Relaxed structures from a DFT study of Co on Zn's site in ZnS (F-43m)

They can include metastable forms and reference structures, such as a clean host or a free molecule. Learned potentials proposed many of the starting structures, and made any amorphous part.

A periodic cell (CoS27Zn26, charge +1, atomic moments summing to 3.5 μB), relaxed in r2SCAN:
54
Lattice="-8.0852 0 8.0852 0 8.0852 8.0852 -8.0852 8.0852 0" pbc="T T T"
Zn -2.697 2.711 0.013
Zn -5.384 5.389 0.01
Co -8.082 8.079 0.002
Zn -2.703 0.014 2.703
Zn -5.391 2.702 2.697
Zn -0.011 2.71 2.698
Zn -8.076 5.393 2.699
Zn -2.7 5.394 2.699
Zn -5.379 8.079 2.708
S -4.041 4.034 4.043
S -6.74 6.735 4.048
S -9.427 9.428 4.041
Zn -5.383 0.015 5.382
Zn -8.073 2.711 5.388
Zn -2.693 2.703 5.389
Zn -10.779 5.402 5.392
Zn -5.385 5.393 5.385
Zn -0.01 5.392 5.384
Zn -8.087 8.093 5.394
Zn -2.705 8.077 5.38
Zn -5.393 10.783 5.394
S -6.74 4.049 6.741
S -9.434 6.737 6.738
S -4.045 6.736 6.743
S -12.128 9.429 6.74
S -6.737 9.426 6.739
S -9.429 12.121 6.74
Zn -5.387 2.71 8.072
Zn -8.086 5.407 8.085
Zn -2.702 5.389 8.074
Zn -10.777 8.094 8.083
Zn -5.393 8.094 8.088
Zn -8.085 10.78 8.085
S -9.429 4.048 9.432
S -12.125 6.736 9.43
S -6.734 6.737 9.433
S -14.842 9.382 9.404
S -9.432 9.425 9.434
S -4.039 9.43 9.431
S -12.132 12.123 9.437
S -6.738 12.12 9.434
S -9.419 14.853 9.409
Zn -5.391 5.403 10.779
Zn -8.083 8.092 10.775
Zn -10.778 10.784 10.774
S -9.428 6.736 12.123
S -12.125 9.439 12.13
S -6.742 9.428 12.132
S -14.816 12.123 12.125
S -9.438 12.122 12.132
S -12.127 14.82 12.13
S -12.123 12.122 14.819
S -14.836 14.853 14.847
S -9.409 9.38 14.856

A periodic cell (CoS27Zn26, charge +3), relaxed in r2SCAN:
54
Lattice="-8.0852 0 8.0852 0 8.0852 8.0852 -8.0852 8.0852 0" pbc="T T T"
Zn -2.722 2.726 0.076
Zn -5.353 5.372 0.061
Zn -2.736 0.073 2.735
Zn -5.387 2.722 2.698
Zn -0.074 2.727 2.722
Zn -8.025 5.368 2.736
Zn -2.7 5.396 2.699
Zn -5.37 8.031 2.715
S -4.041 4.048 4.043
S -6.745 6.747 4.052
S -9.427 9.424 4.059
Zn -5.35 0.075 5.348
Zn -8.01 2.722 5.369
Zn -2.698 2.721 5.385
Zn -10.763 5.401 5.406
Zn -5.386 5.395 5.384
Zn -0.062 5.371 5.35
Zn -2.719 8.026 5.368
Zn -8.083 8.091 5.423
Zn -5.398 10.768 5.4
S -6.746 4.056 6.748
S -9.432 6.736 6.737
S -4.054 6.745 6.747
S -12.108 9.424 6.742
S -6.738 9.435 6.74
S -9.422 12.128 6.749
Zn -5.365 2.726 8.007
Zn -2.731 5.373 8.025
Zn -8.086 5.431 8.087
Zn -10.746 8.09 8.087
Zn -5.423 8.092 8.084
Zn -8.085 10.764 8.086
Co -8.078 16.1 8.09
S -14.962 9.323 9.293
S -9.424 4.053 9.426
S -12.117 6.747 9.426
S -6.734 6.736 9.434
S -9.431 9.435 9.432
S -4.058 9.424 9.43
S -12.132 12.116 9.433
S -6.748 12.129 9.423
S -9.363 14.929 9.362
Zn -8.087 8.091 10.745
Zn -5.406 5.403 10.764
Zn -10.77 10.77 10.771
S -9.424 6.747 12.117
S -12.126 9.43 12.128
S -6.741 9.424 12.111
S -14.817 12.117 12.125
S -9.434 12.113 12.136
S -12.127 14.807 12.13
S -12.122 12.117 14.82
S -14.893 14.926 14.891
S -9.287 9.311 14.972

A periodic cell (CoS27Zn26, charge +3, atomic moments summing to 1.9 μB), relaxed in r2SCAN:
54
Lattice="-8.0852 0 8.0852 0 8.0852 8.0852 -8.0852 8.0852 0" pbc="T T T"
Zn -2.695 2.691 0.007
Zn -2.708 0.037 2.705
Zn -5.396 2.715 2.686
Zn -0.015 2.687 2.692
Zn -8.076 5.415 2.706
Zn -2.699 5.391 2.696
S -4.042 4.03 4.048
S -6.735 6.733 4.051
S -9.427 9.425 4.055
Zn -5.38 0.033 5.376
Zn -2.687 2.715 5.399
Zn -10.778 5.398 5.393
Zn -5.389 5.394 5.39
Zn -8.083 8.093 5.405
S -6.737 4.02 6.734
S -9.431 6.717 6.741
S -4.047 6.737 6.739
S -12.119 9.426 6.741
S -6.739 9.429 6.742
S -9.423 12.143 6.746
Zn -5.39 2.691 8.069
Zn -13.464 5.414 8.095
Zn -8.084 5.386 8.082
Zn -2.706 5.414 8.073
Zn -10.767 8.095 8.086
Zn -5.404 8.092 8.087
Zn -8.082 10.8 8.088
Co -8.081 16.148 8.09
S -9.431 4.026 9.433
S -12.119 6.734 9.433
S -6.742 6.718 9.432
S -14.849 9.371 9.402
S -9.427 9.428 9.431
S -4.05 9.427 9.428
S -12.128 12.117 9.43
S -6.741 12.142 9.43
S -9.41 14.865 9.413
Zn -5.395 5.399 10.777
Zn -13.469 8.089 10.786
Zn -8.083 8.095 10.77
Zn -10.777 10.789 10.778
S -9.432 6.733 12.12
S -12.128 9.428 12.129
S -6.739 9.431 12.122
S -14.829 12.115 12.125
S -9.429 12.117 12.126
S -12.125 14.818 12.127
Zn -8.095 5.415 13.464
Zn -10.78 8.093 13.472
Zn -13.479 10.792 13.479
Zn -8.085 10.773 13.475
S -12.127 12.116 14.828
S -14.842 14.864 14.849
S -9.402 9.371 14.86

A periodic cell (CoS27Zn26, charge -1, atomic moments summing to 1.9 μB), relaxed in r2SCAN with forces of up to 0.10 eV/Å left:
54
Lattice="-8.0852 0 8.0852 0 8.0852 8.0852 -8.0852 8.0852 0" pbc="T T T"
Zn -5.388 2.697 2.693
S -4.037 4.035 4.045
S -6.737 6.719 4.046
S -9.435 9.422 4.045
Zn -5.395 5.384 5.398
Zn -8.082 8.085 5.381
Zn -10.777 10.78 5.395
S -6.738 4.024 6.743
S -9.426 6.731 6.741
S -4.04 6.718 6.743
S -12.124 9.419 6.737
S -6.743 9.426 6.746
S -9.433 12.13 6.735
Co -8.104 0.133 8.066
Zn -8.085 5.379 8.087
Zn -10.785 8.084 8.089
Zn -5.381 8.085 8.082
Zn -13.486 10.753 8.114
Zn -8.086 10.801 8.086
Zn -10.739 13.512 8.125
S -9.427 4.02 9.435
S -12.127 6.724 9.434
S -6.738 6.732 9.429
S -14.808 9.401 9.447
S -9.425 9.425 9.431
S -4.04 9.421 9.439
S -12.128 12.13 9.433
S -6.734 12.126 9.44
S -9.372 14.869 9.383
Zn -8.119 13.511 10.745
Zn -10.742 16.133 10.745
Zn -10.774 5.386 10.771
Zn -13.478 8.098 10.782
Zn -8.087 8.082 10.788
Zn -16.137 10.753 10.771
Zn -10.779 10.791 10.778
Zn -13.47 13.481 10.785
S -9.431 6.719 12.129
S -12.126 9.442 12.126
S -6.732 9.424 12.125
S -14.819 12.131 12.131
S -9.433 12.13 12.127
S -12.13 14.831 12.13
Zn -10.786 8.091 13.471
Zn -13.476 10.787 13.476
Zn -8.109 10.763 13.48
Zn -16.13 13.515 13.515
Zn -10.784 13.482 13.468
Zn -13.514 16.136 13.513
S -9.468 9.427 14.789
S -12.129 12.133 14.818
S -14.87 14.867 14.885
Zn -10.777 10.765 16.146
Zn -13.51 13.509 16.139

A periodic cell (CoS27Zn26, charge -3), relaxed in r2SCAN with forces of up to 0.11 eV/Å left:
54
Lattice="-8.0852 0 8.0852 0 8.0852 8.0852 -8.0852 8.0852 0" pbc="T T T"
S -4.053 4.04 4.028
S -6.742 6.721 4.012
S -9.452 9.429 4.027
Zn -8.086 8.084 5.342
Zn -2.702 2.698 5.389
Zn -5.413 5.397 5.391
S -6.74 4.009 6.731
S -9.431 6.74 6.738
S -4.034 6.724 6.732
S -12.146 9.422 6.722
S -6.748 9.421 6.735
S -9.44 12.134 6.729
Zn -8.098 5.341 8.078
Zn -10.826 8.082 8.086
Zn -5.365 8.084 8.078
Zn -8.09 10.811 8.081
Co -8.1 16.139 8.072
Zn -13.551 10.699 8.18
Zn -10.725 13.528 8.153
S -14.953 9.291 9.3
S -9.349 14.907 9.329
S -9.443 4.003 9.435
S -12.162 6.722 9.427
S -6.754 6.729 9.415
S -9.436 9.422 9.424
S -4.033 9.429 9.431
S -12.146 12.122 9.423
S -6.743 12.141 9.431
Zn -13.549 8.194 10.708
Zn -16.074 10.695 10.704
Zn -8.18 13.531 10.711
Zn -10.728 16.094 10.713
Zn -10.778 5.401 10.756
Zn -8.096 8.08 10.805
Zn -10.811 10.795 10.79
Zn -5.408 10.777 10.763
Zn -13.477 13.462 10.78
S -9.441 6.724 12.141
S -12.135 9.428 12.121
S -6.745 9.428 12.134
S -14.833 12.121 12.109
S -9.442 12.119 12.128
S -12.135 14.811 12.122
Zn -13.469 10.794 13.444
Zn -10.724 8.181 13.534
Zn -8.197 10.706 13.54
Zn -16.099 13.529 13.53
Zn -10.793 13.46 13.463
Zn -13.548 16.095 13.524
S -12.131 12.118 14.813
S -9.32 9.293 14.936
S -14.927 14.909 14.907
Zn -10.717 10.706 16.058
Zn -13.549 13.528 16.077

A periodic cell (CoS27Zn26, charge -2, atomic moments summing to 1.1 μB), relaxed in r2SCAN with forces of up to 0.20 eV/Å left:
54
Lattice="-8.0852 0 8.0852 0 8.0852 8.0852 -8.0852 8.0852 0" pbc="T T T"
S -4.046 4.025 4.037
S -6.749 6.709 4.022
S -9.439 9.421 4.02
Zn -5.408 5.385 5.388
Zn -8.087 8.08 5.355
Zn -10.787 10.758 5.388
S -6.748 4.018 6.734
S -9.439 6.732 6.732
S -4.044 6.71 6.731
S -12.156 9.419 6.734
S -6.742 9.417 6.728
S -9.446 12.11 6.726
Co -8.088 0.117 8.078
Zn -8.094 5.37 8.08
Zn -10.818 8.079 8.084
Zn -5.372 8.078 8.073
Zn -13.537 10.736 8.144
Zn -8.092 10.789 8.079
Zn -10.728 13.519 8.131
S -9.348 14.894 9.334
S -9.439 4.016 9.425
S -12.151 6.71 9.423
S -6.743 6.728 9.425
S -14.87 9.356 9.392
S -9.444 9.417 9.429
S -4.035 9.426 9.418
S -12.134 12.125 9.418
S -6.739 12.109 9.433
Zn -13.518 8.123 10.741
Zn -16.114 10.737 10.724
Zn -8.154 13.511 10.71
Zn -10.733 16.114 10.709
Zn -10.781 5.389 10.762
Zn -8.099 8.076 10.795
Zn -10.807 10.786 10.785
Zn -5.397 10.761 10.775
Zn -13.474 13.461 10.781
S -9.439 6.711 12.128
S -12.135 9.419 12.122
S -6.756 9.425 12.135
S -14.835 12.124 12.123
S -9.442 12.119 12.117
S -12.136 14.826 12.12
Zn -13.471 10.785 13.45
Zn -10.755 8.119 13.499
Zn -8.167 10.737 13.523
Zn -16.125 13.516 13.526
Zn -10.798 13.462 13.46
Zn -13.552 16.111 13.521
S -12.14 12.119 14.816
S -9.4 9.347 14.855
S -14.926 14.89 14.906
Zn -10.732 10.736 16.089
Zn -13.548 13.511 16.102

A periodic cell (CoS27Zn26, atomic moments summing to 2.7 μB), relaxed in r2SCAN with forces of up to 0.12 eV/Å left:
54
Lattice="-8.0852 0 8.0852 0 8.0852 8.0852 -8.0852 8.0852 0" pbc="T T T"
Zn -5.392 5.398 0.006
Zn -2.7 0.008 2.698
Zn -5.388 2.699 2.698
Zn -8.079 5.399 2.693
S -4.041 4.045 4.042
S -6.733 6.736 4.049
S -9.434 9.431 4.047
Zn -5.387 0.009 5.386
Zn -8.09 2.699 5.392
Zn -2.698 2.703 5.388
Zn -10.777 5.392 5.393
Zn -5.391 5.392 5.394
Zn -8.084 8.091 5.39
Zn -5.388 10.781 5.391
S -6.743 4.04 6.741
S -9.431 6.738 6.737
S -4.042 6.739 6.734
S -12.122 9.43 6.738
S -6.736 9.429 6.74
S -9.432 12.124 6.738
Zn -10.778 2.699 8.08
Zn -5.39 2.701 8.083
Zn -8.087 5.398 8.085
Zn -2.699 5.395 8.082
Zn -10.778 8.09 8.086
Zn -5.389 8.09 8.084
Zn -8.085 10.784 8.084
Co -8.079 16.147 8.091
S -9.429 4.038 9.429
S -12.123 6.736 9.437
S -6.738 6.739 9.432
S -14.841 9.423 9.413
S -9.43 9.43 9.434
S -4.043 9.433 9.431
S -12.125 12.124 9.44
S -6.736 12.119 9.435
S -9.429 14.83 9.426
Zn -8.085 2.7 10.781
Zn -10.775 5.393 10.778
Zn -5.392 5.397 10.777
Zn -13.483 8.093 10.773
Zn -8.087 8.09 10.78
Zn -10.779 10.781 10.783
S -9.435 6.739 12.129
S -12.13 9.428 12.126
S -6.74 9.432 12.127
S -14.815 12.124 12.13
S -9.431 12.129 12.123
S -12.125 14.813 12.131
Zn -8.087 5.395 13.472
Zn -10.774 8.1 13.481
S -9.406 9.414 14.849
S -12.132 12.128 14.823
S -14.829 14.831 14.827

A periodic cell (CoS27Zn26, charge +2, atomic moments summing to 2.7 μB), relaxed in r2SCAN with forces of up to 0.14 eV/Å left:
54
Lattice="-8.0852 0 8.0852 0 8.0852 8.0852 -8.0852 8.0852 0" pbc="T T T"
Zn -2.701 2.721 0.022
Zn -5.378 5.38 0.023
Zn -2.712 0.036 2.714
Zn -5.387 2.701 2.7
Zn -0.018 2.717 2.7
Zn -8.067 5.394 2.7
Zn -2.702 5.395 2.696
Zn -5.38 8.077 2.711
S -4.041 4.035 4.044
S -6.737 6.73 4.048
S -9.419 9.426 4.045
Zn -5.374 0.035 5.371
Zn -8.067 2.718 5.385
Zn -2.697 2.701 5.385
Zn -10.776 5.404 5.395
Zn -5.384 5.394 5.388
Zn -0.018 5.394 5.384
Zn -8.081 8.091 5.398
Zn -2.704 8.076 5.376
Zn -5.393 10.784 5.394
S -6.745 4.048 6.743
S -9.434 6.737 6.737
S -4.04 6.735 6.74
S -12.128 9.424 6.747
S -6.736 9.426 6.739
S -9.429 12.113 6.735
Zn -5.384 2.72 8.064
Zn -8.086 5.417 8.085
Zn -2.707 5.381 8.062
Zn -10.774 8.092 8.088
Zn -5.396 8.092 8.083
Zn -8.085 10.78 8.085
Co -8.083 16.152 8.087
S -9.424 4.048 9.429
S -12.13 6.736 9.431
S -6.734 6.737 9.434
S -14.848 9.371 9.384
S -9.433 9.425 9.434
S -4.041 9.425 9.425
S -12.13 12.121 9.438
S -6.739 12.112 9.437
S -9.427 14.862 9.397
Zn -5.394 5.405 10.776
Zn -8.089 8.091 10.772
Zn -10.777 10.784 10.775
S -9.432 6.73 12.123
S -12.125 9.436 12.129
S -6.749 9.427 12.126
S -14.819 12.123 12.129
S -9.436 12.122 12.129
S -12.126 14.815 12.129
S -12.124 12.12 14.817
S -9.403 9.369 14.876
S -14.828 14.861 14.86

A periodic cell (CoS27Zn26, charge +2, atomic moments summing to 4.3 μB), relaxed in r2SCAN:
54
Lattice="-8.0852 0 8.0852 0 8.0852 8.0852 -8.0852 8.0852 0" pbc="T T T"
Zn -2.709 2.712 0.029
Zn -5.371 5.386 0.023
Zn -2.7 0.02 2.699
Zn -5.387 2.705 2.699
Zn -0.027 2.711 2.711
Zn -8.066 5.386 2.71
S -4.04 4.043 4.044
S -6.732 6.736 4.043
S -9.433 9.42 4.05
Zn -5.386 0.02 5.385
Zn -8.056 2.713 5.374
Zn -2.697 2.703 5.387
Zn -10.781 5.4 5.391
Zn -5.393 5.389 5.391
Zn -0.019 5.387 5.375
Zn -8.083 8.094 5.395
Zn -5.394 10.788 5.394
S -6.747 4.04 6.748
S -9.436 6.733 6.734
S -4.043 6.738 6.73
S -12.119 9.419 6.737
S -6.737 9.425 6.74
S -9.429 12.123 6.739
Zn -5.375 2.71 8.058
Zn -8.086 5.414 8.085
Zn -2.713 5.386 8.062
Zn -10.775 8.093 8.087
Zn -5.395 8.093 8.083
Zn -8.086 10.788 8.085
Co -8.084 16.161 8.086
S -9.421 4.04 9.425
S -12.126 6.738 9.442
S -6.733 6.734 9.437
S -14.875 9.42 9.374
S -9.431 9.425 9.433
S -4.05 9.421 9.435
S -12.129 12.118 9.433
S -6.738 12.121 9.433
S -9.392 14.832 9.384
Zn -10.777 5.39 10.779
Zn -5.389 5.4 10.78
Zn -13.477 8.089 10.781
Zn -8.088 8.093 10.775
Zn -10.777 10.789 10.775
S -9.436 6.737 12.129
S -12.126 9.43 12.129
S -6.737 9.421 12.121
S -14.819 12.119 12.126
S -9.435 12.117 12.131
S -12.126 14.825 12.129
Zn -10.781 8.088 13.473
S -12.124 12.116 14.823
S -9.375 9.417 14.886
S -14.861 14.833 14.875

A periodic cell (CoS64Zn63, charge +1, atomic moments summing to 3.5 μB), relaxed in r2SCAN:
128
Lattice="-10.7802 0 10.7802 0 10.7802 10.7802 -10.7802 10.7802 0" pbc="T T T"
Zn -5.393 5.395 0.003
Zn -5.388 2.696 2.693
Zn -8.085 5.394 2.694
Zn -2.697 5.392 2.697
Zn -10.781 8.093 2.689
Zn -5.394 8.089 2.694
S -4.042 4.04 4.042
S -6.738 6.737 4.042
S -9.436 9.434 4.039
S -12.123 12.126 4.037
Zn -5.39 0.005 5.39
Zn -8.086 2.697 5.391
Zn -2.694 2.697 5.388
Zn -10.777 5.394 5.388
Zn -5.39 5.391 5.39
Zn -0.003 5.394 5.392
Zn -13.476 8.088 5.39
Zn -8.085 8.088 5.387
Zn -2.695 8.088 5.393
Zn -10.781 10.784 5.392
Zn -5.39 10.78 5.39
Zn -8.086 13.477 5.391
S -6.738 4.04 6.738
S -9.433 6.738 6.738
S -4.043 6.736 6.738
S -12.128 9.431 6.737
S -6.738 9.429 6.739
S -14.822 12.13 6.739
S -9.432 12.127 6.738
S -12.129 14.82 6.739
Zn -10.782 2.695 8.09
Zn -5.393 2.696 8.087
Zn -13.476 5.395 8.085
Zn -8.084 5.392 8.083
Zn -2.695 5.394 8.086
Zn -16.171 8.088 8.085
Zn -10.781 8.089 8.086
Zn -5.386 8.089 8.086
Zn -13.476 10.785 8.084
Zn -8.086 10.782 8.085
Zn -10.781 13.478 8.086
Zn -5.391 13.477 8.085
Zn -8.086 16.171 8.085
S -9.435 4.041 9.434
S -12.128 6.736 9.433
S -6.738 6.739 9.432
S -14.822 9.431 9.432
S -9.433 9.432 9.433
S -4.038 9.437 9.436
S -17.524 12.125 9.438
S -12.128 12.126 9.432
S -6.738 12.127 9.431
S -14.822 14.819 9.431
S -9.432 14.821 9.432
S -12.126 17.519 9.434
Co -10.78 0.004 10.781
Zn -13.47 2.696 10.778
Zn -8.09 2.696 10.781
Zn -10.781 5.395 10.78
Zn -5.388 5.394 10.777
Zn -18.872 8.093 10.778
Zn -13.475 8.089 10.78
Zn -8.086 8.089 10.78
Zn -2.689 8.093 10.781
Zn -16.168 10.784 10.779
Zn -10.78 10.783 10.78
Zn -5.393 10.784 10.781
Zn -13.474 13.478 10.779
Zn -8.087 13.478 10.78
Zn -10.781 16.172 10.78
S -12.126 4.04 12.127
S -14.822 6.739 12.129
S -9.433 6.736 12.128
S -17.522 9.436 12.124
S -12.128 9.432 12.127
S -6.738 9.431 12.128
S -20.238 12.1 12.102
S -14.822 12.127 12.129
S -9.432 12.126 12.128
S -4.036 12.125 12.122
S -17.522 14.819 12.127
S -12.128 14.821 12.129
S -6.738 14.819 12.129
S -14.818 17.52 12.127
S -9.434 17.519 12.127
S -12.104 20.242 12.103
Zn -10.779 2.695 13.47
Zn -8.085 5.395 13.475
Zn -10.781 8.089 13.474
Zn -5.39 8.088 13.475
Zn -18.872 10.787 13.47
Zn -13.475 10.782 13.475
Zn -8.085 10.784 13.476
Zn -2.692 10.778 13.471
Zn -16.17 13.477 13.474
Zn -10.78 13.477 13.474
Zn -13.475 16.172 13.475
S -12.128 6.738 14.823
S -14.822 9.429 14.822
S -9.432 9.431 14.822
S -17.521 12.126 14.82
S -12.129 12.127 14.823
S -6.738 12.13 14.822
S -20.214 14.818 14.818
S -14.823 14.82 14.823
S -9.432 14.82 14.822
S -17.518 17.517 14.823
S -12.127 17.521 14.818
S -14.821 20.213 14.822
Zn -8.085 8.088 16.17
Zn -10.779 10.784 16.168
Zn -13.475 13.478 16.169
Zn -16.171 16.173 16.17
S -12.124 9.435 17.521
S -14.819 12.126 17.521
S -9.438 12.126 17.523
S -17.517 14.82 17.518
S -12.127 14.818 17.523
S -20.214 17.521 17.523
S -14.823 17.517 17.518
S -17.519 20.213 17.519
Zn -10.779 8.092 18.871
Zn -13.469 10.787 18.871
Zn -8.089 10.779 18.868
S -12.102 12.099 20.24
S -14.819 14.819 20.214
S -17.523 17.52 20.214
S -20.237 20.243 20.237

A periodic cell (CoS64Zn63, charge -1, atomic moments summing to 1.9 μB), relaxed in r2SCAN:
128
Lattice="-10.7802 0 10.7802 0 10.7802 10.7802 -10.7802 10.7802 0" pbc="T T T"
S -4.04 4.038 4.042
S -6.737 6.734 4.043
S -9.429 9.425 4.043
S -12.129 12.123 4.039
Zn -5.389 5.39 5.39
Zn -8.091 8.09 5.385
Zn -10.778 10.779 5.372
Zn -13.465 13.467 5.382
S -6.737 4.039 6.738
S -9.432 6.73 6.738
S -4.04 6.734 6.739
S -12.126 9.431 6.737
S -6.734 9.429 6.737
S -14.823 12.126 6.737
S -9.434 12.125 6.737
S -12.126 14.823 6.737
Zn -8.093 5.379 8.095
Zn -10.78 8.083 8.082
Zn -5.382 8.091 8.093
Zn -13.477 10.779 8.083
Zn -8.082 10.782 8.082
Zn -16.177 13.468 8.094
Zn -10.778 13.479 8.084
Zn -13.463 16.182 8.097
S -9.432 4.028 9.436
S -12.126 6.735 9.434
S -6.736 6.731 9.433
S -14.823 9.431 9.433
S -9.432 9.43 9.433
S -4.038 9.426 9.434
S -17.521 12.124 9.431
S -12.126 12.126 9.433
S -6.736 12.124 9.434
S -14.823 14.824 9.434
S -9.434 14.824 9.435
S -12.125 17.527 9.433
Co -10.814 0.126 10.747
Zn -10.78 5.372 10.78
Zn -13.479 8.083 10.78
Zn -8.082 8.083 10.781
Zn -16.188 10.779 10.782
Zn -10.779 10.781 10.78
Zn -5.373 10.78 10.779
Zn -18.891 13.437 10.811
Zn -13.476 13.479 10.782
Zn -8.083 13.479 10.778
Zn -16.168 16.172 10.791
Zn -10.78 16.192 10.781
Zn -13.427 18.911 10.816
S -12.123 4.026 12.128
S -14.821 6.73 12.128
S -9.434 6.734 12.126
S -17.518 9.426 12.132
S -12.127 9.431 12.128
S -6.736 9.431 12.127
S -20.21 12.087 12.13
S -14.823 12.125 12.127
S -9.432 12.126 12.127
S -4.037 12.123 12.131
S -17.519 14.819 12.127
S -12.125 14.823 12.126
S -6.735 14.823 12.127
S -14.817 17.523 12.124
S -9.431 17.523 12.129
S -12.066 20.263 12.078
Zn -21.527 13.436 13.449
Zn -10.808 18.907 13.435
Zn -13.43 21.523 13.433
Zn -13.464 5.378 13.467
Zn -16.174 8.089 13.469
Zn -10.779 8.083 13.478
Zn -18.875 10.794 13.467
Zn -13.478 10.782 13.478
Zn -8.083 10.779 13.477
Zn -16.174 13.477 13.477
Zn -10.782 13.479 13.477
Zn -5.382 13.467 13.467
Zn -18.864 16.166 13.476
Zn -13.474 16.181 13.475
Zn -8.095 16.18 13.465
Zn -16.162 18.865 13.476
S -12.127 6.732 14.824
S -14.822 9.429 14.826
S -9.433 9.431 14.823
S -17.509 12.128 14.83
S -12.125 12.124 14.824
S -6.736 12.125 14.824
S -20.213 14.82 14.821
S -14.82 14.826 14.82
S -9.433 14.823 14.825
S -17.517 17.519 14.823
S -12.124 17.523 14.818
S -14.817 20.217 14.818
Zn -13.466 8.091 16.178
Zn -16.171 10.788 16.169
Zn -10.781 10.78 16.186
Zn -18.863 13.476 16.166
Zn -13.477 13.477 16.173
Zn -8.093 13.467 16.178
Zn -21.55 16.172 16.172
Zn -16.17 16.171 16.17
Zn -10.79 16.175 16.166
Zn -18.864 18.866 16.178
Zn -13.475 18.865 16.162
Zn -16.17 21.553 16.17
S -12.126 9.427 17.522
S -14.831 12.13 17.508
S -9.429 12.123 17.522
S -17.52 14.825 17.52
S -12.128 14.825 17.514
S -20.216 17.523 17.523
S -14.822 17.518 17.517
S -17.522 20.217 17.523
Zn -13.474 10.788 18.867
Zn -16.167 13.477 18.863
Zn -10.8 13.454 18.878
Zn -18.865 16.18 18.866
Zn -13.476 16.167 18.864
Zn -21.523 18.913 18.913
Zn -16.177 18.865 18.864
Zn -18.907 21.524 18.909
S -12.162 12.133 20.178
S -14.826 14.826 20.212
S -17.521 17.523 20.216
S -20.26 20.264 20.274
Zn -13.462 13.454 21.539
Zn -18.905 18.907 21.532
Zn -16.174 16.175 21.55

A periodic cell (CoS64Zn63, atomic moments summing to 2.7 μB), relaxed in r2SCAN:
128
Lattice="-10.7802 0 10.7802 0 10.7802 10.7802 -10.7802 10.7802 0" pbc="T T T"
Zn -5.391 5.392 0
Zn -8.092 8.093 -0.001
Zn -5.39 2.696 2.695
Zn -8.086 5.392 2.695
Zn -10.782 8.093 2.689
S -4.043 4.042 4.042
S -6.738 6.737 4.042
S -9.433 9.432 4.042
S -12.128 12.126 4.041
Zn -5.391 0.001 5.389
Zn -8.086 2.696 5.391
Zn -2.696 2.696 5.389
Zn -10.781 5.392 5.389
Zn -5.391 5.392 5.39
Zn -0.001 5.392 5.39
Zn -13.475 8.086 5.39
Zn -8.086 8.087 5.39
Zn -2.695 8.087 5.391
Zn -10.781 10.782 5.389
Zn -5.391 10.782 5.389
Zn -8.085 13.475 5.389
S -6.738 4.042 6.737
S -9.433 6.736 6.738
S -4.043 6.737 6.738
S -12.128 9.431 6.737
S -6.738 9.432 6.738
S -14.823 12.126 6.738
S -9.433 12.127 6.738
S -12.128 14.821 6.737
Zn -5.392 2.696 8.085
Zn -13.475 5.39 8.085
Zn -8.087 5.39 8.086
Zn -2.696 5.391 8.085
Zn -16.171 8.086 8.086
Zn -10.781 8.087 8.085
Zn -5.39 8.087 8.086
Zn -13.475 10.781 8.085
Zn -8.086 10.781 8.085
Zn -10.781 13.476 8.085
Zn -5.39 13.475 8.085
Zn -8.085 16.171 8.085
S -9.434 4.039 9.434
S -12.128 6.737 9.432
S -6.739 6.736 9.432
S -14.823 9.431 9.432
S -9.433 9.432 9.433
S -4.041 9.432 9.433
S -17.52 12.126 9.433
S -12.128 12.126 9.433
S -6.738 12.126 9.433
S -14.824 14.821 9.433
S -9.433 14.822 9.432
S -12.128 17.518 9.433
Zn -10.781 5.392 10.78
Zn -5.391 5.392 10.78
Zn -13.476 8.086 10.78
Zn -8.086 8.086 10.78
Zn -2.689 8.093 10.782
Zn -16.171 10.782 10.78
Zn -10.781 10.781 10.78
Zn -5.39 10.781 10.78
Zn -18.873 13.469 10.784
Zn -13.476 13.476 10.78
Zn -8.086 13.476 10.78
Zn -10.781 16.172 10.779
Co -10.78 21.555 10.78
S -12.127 4.039 12.126
S -14.822 6.736 12.128
S -9.433 6.737 12.128
S -17.519 9.432 12.128
S -12.128 9.432 12.127
S -6.738 9.431 12.127
S -20.237 12.105 12.104
S -14.823 12.127 12.128
S -9.433 12.127 12.127
S -4.041 12.126 12.127
S -17.52 14.819 12.127
S -12.128 14.822 12.128
S -6.738 14.821 12.127
S -14.82 17.519 12.127
S -9.433 17.517 12.127
S -12.106 20.232 12.107
Zn -10.777 2.689 13.468
Zn -13.474 5.39 13.474
Zn -8.086 5.391 13.475
Zn -16.171 8.087 13.474
Zn -10.781 8.087 13.475
Zn -5.391 8.086 13.474
Zn -18.875 10.784 13.467
Zn -13.476 10.781 13.475
Zn -8.086 10.781 13.475
Zn -2.688 10.778 13.468
Zn -16.172 13.475 13.476
Zn -10.781 13.476 13.475
Zn -13.475 16.171 13.476
S -12.128 6.737 14.822
S -14.823 9.432 14.823
S -9.433 9.431 14.822
S -17.523 12.124 14.818
S -12.128 12.127 14.822
S -6.738 12.126 14.822
S -20.214 14.819 14.821
S -14.823 14.821 14.823
S -9.433 14.821 14.823
S -17.518 17.517 14.823
S -12.126 17.52 14.819
S -14.82 20.212 14.82
Zn -8.086 8.087 16.17
Zn -10.781 10.781 16.171
Zn -13.476 13.475 16.171
Zn -16.171 16.171 16.17
S -12.128 9.432 17.52
S -14.82 12.125 17.521
S -9.434 12.126 17.519
S -17.518 14.821 17.518
S -12.127 14.819 17.52
S -20.214 17.519 17.521
S -14.823 17.516 17.518
S -17.521 20.212 17.521
Zn -10.778 8.093 18.871
Zn -13.468 10.786 18.873
Zn -8.093 10.778 18.872
Zn -10.784 13.47 18.872
S -12.105 12.104 20.237
S -14.821 14.819 20.214
S -17.522 17.52 20.215
S -20.234 20.232 20.234
Zn -13.47 13.47 21.557
